Computed values

Na2BaP2 (#139) was studied in vdW-DF-C09, where its computed band gap equals 0.00 eV. CsGaBr3 (#2) was studied in hybrid DFT (HSE06), where its computed band gap equals 4.05 eV. Within DFT (r2SCAN), Cs2AgRhF6 (#225) (on the lattice of Cs2KRhF6) is found to have a computed band gap of 1.84 eV. Ta2RhSi2 (#127) was studied in DFT (r2SCAN), where its computed band gap equals 0.00 eV. Cu2ZnSiSSe3 (#8) was studied in PBE0, where its computed band gap equals 2.46 eV. In2TeS4 (#12) (-2.25% biaxial strain in the (001) plane, other dimensions held) was studied in HSE06+D3, where its computed band gap equals 1.83 eV. Within MS2, Al5N2P3 (#44) (on the lattice of Al5N2As3) is found to have a computed band gap of 0.41 eV. RbKAg2Te2 (C2/m) was studied in DD-RSH-CAM, where its computed band gap equals 1.65 eV. Within r²SCAN+D3(BJ), NbSn2S6 (R-3) is found to have a computed band gap of 0.00 eV. Within HSEsol, TaNbO2Br4I2 (#8) (+1.6% uniaxial strain along [001], other dimensions held) is found to have a computed band gap of 1.69 eV. SrNa6F8 (#148) was studied in B3LYP, where its computed band gap equals 7.92 eV. trigonal Se (#152) was studied in DFT (LDA) (remark: doubtful: it relaxed to a cell whose proportions differ from the given one's by over 8%), where its computed band gap equals 0.20 eV. Experimentally, it has a band gap of 1.8 eV (298 K). CaCdBr2 (#166) was studied in GW (G₀W₀@HSE06), where its computed band gap equals 3.59 eV. LiCuInAlTe4 (#82) (+3% uniaxial strain along [110], other dimensions held) was studied in HSEsol, where its computed band gap equals 1.90 eV. TiAlSe (P4/nmm) (on the lattice of ZrAlSe) was studied in hybrid DFT (HSE06), where its computed band gap equals 0.00 eV. Within DD-r²SCANH, ZrSe2 (Pbca) is found to have a computed band gap of 1.30 eV. Experimentally, ZrSe2 (1T, P-3m1) has a band gap of 1.1 eV. CaTiV2O8 (#119) was studied in hybrid DFT (HSE06), where its computed band gap equals 3.12 eV. Within DFT-PBEsol, Mg3RhGa2 (Immm) (+2% uniaxial strain along [100]) is found to have a computed band gap of 0.00 eV. CaScZn4 (F-43m) (on the lattice of CaYZn4) was studied in DFT-PBEsol, where its computed band gap equals 0.00 eV. Be3Zn5S5Se3 (#156) was studied in r²SCAN0, where its computed band gap equals 3.90 eV. FrPdH2 (#63) was studied in HISS, where its computed band gap equals 0.00 eV. Ba2SrMn2O8 (#166) (-0.75% biaxial strain in the (0001) plane) was studied in hybrid DFT (HSE06), where its computed band gap equals 3.41 eV. LaOBr (#129) was studied in HSEsol, where its computed band gap equals 5.09 eV. Measurements on it find a band gap of 5.35 eV (powder, diffuse reflectance). kotulskite (PdTe) (P63/mmc) was studied in WC, where its computed band gap equals 0.00 eV. When PdTe (P63/mmc) is measured, the band gap is 0 eV (NiAs type, a metal, no gap). Ca2HfS4 (#139) was studied in r²SCANh, where its computed band gap equals 1.13 eV. Within hybrid DFT (HSE06), Cu2HgCl2Br2 (#5) is found to have a computed band gap of 1.71 eV. HgGa4P4Se (R3m) (-0.75% biaxial strain in the (0001) plane) was studied in hybrid DFT (HSE06), where its computed band gap equals 1.66 eV. PbMn2I6 (#12) was studied in hybrid DFT (HSE06), where its computed band gap equals 3.30 eV. Mg4TeSe3 (#221) was studied in BLYP+D3(BJ), where its computed band gap equals 1.39 eV. Hf2NbC3 (#164) (+0.8% uniaxial strain along [0001]) was studied in hybrid DFT (HSE06), where its computed band gap equals 0.00 eV. Within HSE06+D3(BJ), In2SeS (#8) is found to have a computed band gap of 1.86 eV. PbCdSnS3 (#156) (-1.5% biaxial strain in the (0001) plane) was studied in hybrid DFT (HSE06), where its computed band gap equals 0.70 eV.